{"compound": "CdAs", "space_group": "Fm-3m", "method": "DFT-PBE", "density of states within about 0.2 eV of the Fermi energy [states/eV per atom]": 0.590, "mean Fermi velocity ⟨v_F⟩ [10⁵ m/s]": 8.657, "relative energy E_rel (reference: Pbca structure) [meV/atom]": 199.4}
{"compound": "KCdSb", "space_group": "P4/nmm", "system": "+2% biaxial strain in the (001) plane", "method": "WC", "computed bandgap [eV]": 0.00}
{"compound": "Ba₂SrTi₃O₉", "space_group": "Cmmm, orthorhombic", "system": "+1% biaxial strain in the (001) plane", "method": "DFT-PBEsol", "strain energy per atom [meV/atom]": 2.473, "average in-plane normal stress (+ tensile, − compressive) [GPa]": 3.445}
{"compound": "BaCaMg4As4", "space_group": "P2/m", "system": "-2.4% biaxial strain in the (001) plane", "method": "DFT-PBEsol", "maximum first-shell bond length around barium [Å]": 3.195, "strain perpendicular to the (001) plane [%]": 1.497}
{"compound": "ordered Hf₀.₂₅Ti₀.₇₅Si", "space_group": "Pm, monoclinic", "method": "DFT-PBE", "density of states within about 0.2 eV of the Fermi energy [states/eV per atom]": 0.286}
{"compound": "ZrPtS₂Se₂", "space_group": "P3m1, trigonal", "method": "HSE06@PBE", "computed bandgap [eV]": 1.03}
{"compound": "VMoN₂", "space_group": "P-3m1, trigonal", "system": "-2.4% biaxial strain in the (0001) plane", "method": "DFT-PBEsol", "strain perpendicular to the (0001) plane [%]": 1.149}
{"compound": "21R-carborundum", "system": "-0.5% uniaxial strain along [0001]", "method": "DFT-PBEsol", "strain energy per atom [meV/atom]": 0.444, "uniaxial stress σ (positive in tension) [GPa]": -2.700}
{"compound": "Cd2CuO2Cl2", "space_group": "I4/mmm", "method": "rev-vdW-DF2", "density of states within about 0.2 eV of the Fermi energy [states/eV per atom]": 0.170}
{"compound": "3R-molybdenum(IV) selenide", "system": "+1.5% biaxial strain in the (0001) plane", "method": "GW (G0W0@PBEsol)", "computed bandgap [eV]": 0.97, "experiment": "MoSe2 (R3m): optical gap = 1.54 eV (nanostructure, 1 layer, photoluminescence)"}
{"compound": "Al₂GaP₂As", "space_group": "P3m1, trigonal", "system": "-1% uniaxial strain along [11-20]", "method": "GFN1-xTB (tight binding)", "strain energy per atom [meV/atom]": 0.653, "uniaxial stress σ (positive in tension) [GPa]": -0.963}
{"compound": "Cd₇Sn", "space_group": "P4/mmm, tetragonal", "method": "PET-OMat-S (machine-learned potential)", "atomic volume [Å³ per atom]": 23.8}
{"compound": "Ba₂ScNbO₆", "space_group": "P4/mmm, tetragonal", "method": "DFT-PBE", "atomic volume [Å³ per atom]": 14.3}
{"compound": "Cd2ZnSe3", "space_group": "I-4m2", "method": "WC", "computed direct gap E_g,dir [eV]": 0.451, "experiment": "Cd2ZnSe3 (alloy, P63mc): band gap = 1.99 eV (295 K, photoluminescence)"}
{"compound": "cadmium(II) telluride", "space_group": "I-4m2, tetragonal", "system": "on the lattice of MnTe", "method": "DFT-HSE06", "computed bandgap [eV]": 2.00, "experiment": "unstrained CdTe (F-43m): band gap = 1.45 eV (298 K)"}
{"compound": "BaZnAsF", "space_group": "P4/nmm, tetragonal", "method": "DFT-r2SCAN", "atomic volume [Å³ per atom]": 21.4}
{"compound": "Zn3Ge3P4F4", "space_group": "Imm2", "system": "at 6 GPa", "method": "PBEsol+D3(BJ)", "computed bandgap [eV]": 0.00}
{"compound": "CaCdBr₄", "space_group": "P2/m, monoclinic", "system": "+1.5% uniaxial strain along [001]", "method": "HSE06@PBE", "computed direct gap E_g,dir [eV]": 4.101}
{"compound": "Pb₂BiNbO₆", "space_group": "Amm2, orthorhombic", "system": "+1% uniaxial strain along [001]", "method": "DFT-PBE", "lattice parameter a [Å]": 8.055, "lattice parameter b [Å]": 6.385, "unit cell dimension c [Å]": 7.092, "mass per unit volume [g/cm^3]": 7.397, "mean nearest-neighbour (NN) spacing [Å]": 2.068, "minimum distance from Nb to its nearest neighbors [Å]": 1.827}
{"compound": "Sb₂Se₂Te", "space_group": "R-3m, rhombohedral", "system": "-1% biaxial strain in the (0001) plane", "method": "PBE+D3(BJ)", "strain perpendicular to the (0001) plane [%]": 1.068}
{"compound": "Cu₃TeS₃Cl", "space_group": "R3m, rhombohedral", "system": "-1.6% biaxial strain in the (10-10) plane", "method": "LAK", "remark": "doubtful", "directionally averaged hole effective mass (harmonic mean) [m0]": 0.872}
{"compound": "In₄Ga₃Sb₇", "space_group": "R3m, rhombohedral", "system": "R3m order with 29% unlike pairs", "method": "PET-OMAD-S (machine-learned potential)", "compression modulus [GPa]": 44}
{"compound": "Ta2Cr3NbC6", "space_group": "Pmmm", "system": "+1.5% uniaxial strain along [010]", "method": "DFT-PBEsol", "density of states within about 0.4 eV of the Fermi energy [states/eV per atom]": 0.526, "spin polarization near E_F [%]": 39.68, "maximum local spin moment [μB]": 1.940, "strain energy per atom [meV/atom]": 3.843, "uniaxial stress σ (positive in tension) [GPa]": 8.423}
{"compound": "CdZnMn4O8", "space_group": "F222", "system": "+1.5% biaxial strain in the (001) plane", "method": "DFT-PBEsol", "lattice parameter a [Å]": 8.135, "lattice parameter b [Å]": 8.291, "unit cell dimension c [Å]": 9.374, "mass per unit volume [g/cm^3]": 5.522, "mean nearest-neighbour (NN) spacing [Å]": 1.932, "minimum distance from O to its nearest neighbors [Å]": 1.903}
{"compound": "LaVO3", "space_group": "R-3c", "method": "PBEsol+U", "density of states within about 0.2 eV of the Fermi energy [states/eV per atom]": 0.586, "spin polarization near E_F [%]": 100, "maximum local spin moment [μB]": 1.858, "experiment": "LaVO3 (distorted perovskite): ordered moment = 1.3 μB (for V, 4.2 K, neutron diffraction)"}
{"compound": "NaV2O5", "space_group": "Cmcm", "method": "DFT-PBE", "magnetic moment per atom [Bohr magnetons per atom]": 0.12}
{"compound": "SbAlNP", "space_group": "R3m, rhombohedral", "method": "DFT (LDA)", "single-crystal elastic constant C44 [GPa]": 48.96}
{"compound": "K2NiCl4", "space_group": "P4/mmm", "method": "PET-OMat-S+D3(BJ) (machine-learned potential)", "single-crystal elastic constant C44 [GPa]": 11.19, "Hill-averaged Poisson ratio": 0.226, "polycrystalline longitudinal sound velocity [km/s]": 3.553, "isotropic aggregate V_S [km/s]": 2.114, "elastic-constant Debye temperature T_D [K]": 230.0}
{"compound": "LiCrPBr", "space_group": "P3m1, trigonal", "system": "+4.5% biaxial strain in the (0001) plane", "method": "DFT-PBE", "magnetic moment per atom [Bohr magnetons per atom]": 0.75}
{"compound": "dicopper oxide", "space_group": "Pn-3m, cubic", "system": "+6.75% shear strain between [001] and [110]", "method": "revPBE", "strain energy per atom [meV/atom]": 0.709, "shear stress σ_s [GPa]": 0.284}
{"compound": "ordered MoSe₀.₅S₁.₅", "system": "2D sheet, -1.2% uniaxial strain along a shortest lattice vector", "method": "HSE06@PBE", "remark": "doubtful", "electron affinity (EA) [eV]": 3.32}
{"compound": "La₄Mn₃CoSi₄", "space_group": "Pmm2, orthorhombic", "method": "MACE-MPA-0 (machine-learned potential)", "ΔE_f [eV per atom]": -0.57}